formula  symmetry  case  lab value  functional  remark  calculated minimum direct band gap [eV]
Hf3TiO8  C222  -  -  HSE06  -  4.602
ilmenite-type NaNbO₃  -  -  NaNbO3 (Pbcm): smallest direct gap 4.45 eV (295 K, spectroscopic ellipsometry)  HSE06@PBE  -  6.133
LaBiAl₂O₆  P4/mmm  -  -  r²SCAN  -  3.555
GeSb₂Te₄  -  isolated sheet  -  HSE06@PBE  doubtful: differences from other cells or methods may come from unequal k-meshes, smearings or other settings  0.862
BN  Fmm2  -2% uniaxial strain along [010]  BN (hexagonal (h-BN), P63/mmc): smallest direct gap 6.4 eV (film, 300 K, photocurrent spectroscopy)  LDA  -  4.410
pyrochlore Cd₂Ta₂O₇  -  shear strain of +2.25% between the [001] and [110] directions  -  HSE06@PBE  -  4.093
Li3AgAuBr5  Imm2  -  -  PBE+D3(BJ)  -  1.640
GeSi₂N₄  P2₁/m  -  -  LAK  -  4.492
pyrargyrite Ag3SbS3  R3c  -  -  GLLB-SC  -  1.416
TiPtS₂Te₂  -  isolated sheet, with the lattice vectors of ZrPtS₂Te₂  -  GGA-PBE  doubtful: the gap is so narrow that the bands may be crossed or inverted  0.483
ordered Cd₀.₂Zn₀.₈S  R3m  ε_biax = -1.2% in the (0001) plane  Cd0.2Zn0.8S (alloy, F-43m): band gap 3.25 eV (film, 190 nm, optical absorption)  GGA-PBEsol  -  1.513
Au₄PF  P4̄3m  -  -  GGA-PBE  -  0.547